{"compound": "TiSnO₄", "space_group": "Pnc2", "system": "-0.8% uniaxial strain along [010]", "method": "PBE", "lowest optical phonon at the zone centre (negative if imaginary) [cm⁻¹]": 144.3, "mean electronic relative permittivity": 5.580, "long-wavelength refractive index (mean over directions)": 2.362}
{"compound": "zinc-blende ZnS", "space_group": "F-43m", "system": "-1% biaxial strain in the (001) plane", "method": "PBEsol", "lowest optical phonon at the zone centre (negative if imaginary) [cm⁻¹]": 283.2, "mean electronic relative permittivity": 6.063, "long-wavelength refractive index (mean over directions)": 2.462, "birefringence (extraordinary less ordinary index)": 0.018, "lab value": "unstrained ZnS (F-43m): refractive index 2.2653 (at 2000 nm, minimum deviation in a prism); unstrained ZnS (wurtzite, P63mc): size of the birefringence 0.02; unstrained ZnS (zincblende, F-43m): electronic permittivity 5.07"}
{"compound": "trigonal Se", "space_group": "P3221", "system": "at 4 GPa", "method": "PBE+D3(BJ)", "lowest optical phonon at the zone centre (negative if imaginary) [cm⁻¹]": 139.7}
{"compound": "3C-SiC", "space_group": "F4̄3m", "system": "-2% biaxial strain in the (001) plane", "method": "MACE-MPA-0+D3(BJ) (machine-learned potential)", "lowest optical phonon at the zone centre (negative if imaginary) [cm⁻¹]": 777.3}